BaV2O6 (C222): calculated and measured properties

Bulk modulus. Calculations give 56 GPa with DFT (r2SCAN) and 61 GPa with r²SCAN+rVV10. Experiment gives 50 GPa (powder X-ray diffraction in a diamond anvil cell below 4 GPa).

Formation energy. Calculations give -2.843 eV/atom with DFT (r2SCAN), -2.714 eV/atom with r²SCAN+U, -2.67 eV/atom with DFT-PBEsol, -2.751 eV/atom with HSEsol, -2.717 eV/atom with hybrid DFT (HSE06), -2.707 eV/atom with PBE+U, -2.881 eV/atom with r²SCAN+rVV10, -2.88 eV/atom with DFT (LDA), -3.009 eV/atom with vdW-DF2 and -2.546 eV/atom with N12. Experiment gives -2282 kJ/mol, or -2.6279 eV/atom (formation enthalpy, 298 K).